Computed values

BeCaO₂ (I4̄2d, #122) | r2SCAN meta-GGA | average volume per atom 10 Å3/atom
MoNaRb₂Cl₆ (P6̄m2, #187) | r2SCAN meta-GGA | average volume per atom 28 Å3/atom
GaInSe₃ (Cc, #9) | r2SCAN+rVV10 | average volume per atom 27 Å3/atom
Nb₂Lu₄K₂Rb₂O₁₃ (C2/c, #15) | r2SCAN meta-GGA | average volume per atom 15 Å3/atom
NaClO₄ (sodium perchlorate) (F4̄3m, #216) | PBE0 | average volume per atom 17 Å3/atom [expt.: volume = 15.88 Å³/atom (diffraction)]
CuIrB (Fddd, #70) | r2SCAN meta-GGA | average volume per atom 12 Å3/atom [expt.: CuIrB (Fdd2): volume = 11.74 Å³/atom (diffraction)]
Na₂RhO₆H₆ (P1̄, #2) | r2SCAN+rVV10 | average volume per atom 9 Å3/atom
TiBaNa₂O₄ (I4̄2m, #121) | r2SCAN meta-GGA | average volume per atom 15 Å3/atom
Al₂CuHf₄ (Cmmm, #65) | r2SCAN meta-GGA | average volume per atom 18 Å3/atom
sylvanite (AuAgTe₄) | r2SCAN meta-GGA | average volume per atom 29 Å3/atom [expt.: volume = 27.81 Å³/atom (diffraction)]
12R-FeNaCs₂F₆ | r2SCAN+U | average volume per atom 17 Å3/atom [expt.: volume = 17.39 Å³/atom (diffraction)]
BiAu₂Cs₅ (C2/m, #12) | DFT (PBE) | average volume per atom 66 Å3/atom
CrKS (P4/nmm, #129) | r2SCAN meta-GGA | average volume per atom 22 Å3/atom
Al₃ScC₃ (P6₃/mmc, #194) | r2SCAN+rVV10 | average volume per atom 12 Å3/atom [expt.: volume = 11.68 Å³/atom (diffraction)]
LaScAs2 (R-3m) | DFT (PBE) | average volume per atom 25 Å3/atom
Rh3PdHg4Tl2 (I4/mcm) | r2SCAN meta-GGA | average volume per atom 20 Å3/atom